Calculated properties

Formula	Space group	System	Method	Calculated direct band gap [eV]	expt.
Ba3GeO	Pnma	(100) surface, 11.3 Å film	hybrid DFT (HSE06)	0.213	Ba3GeO (Pnma): optical gap 0.58 eV (at an unstated temperature, by diffuse reflectance, on a polycrystal)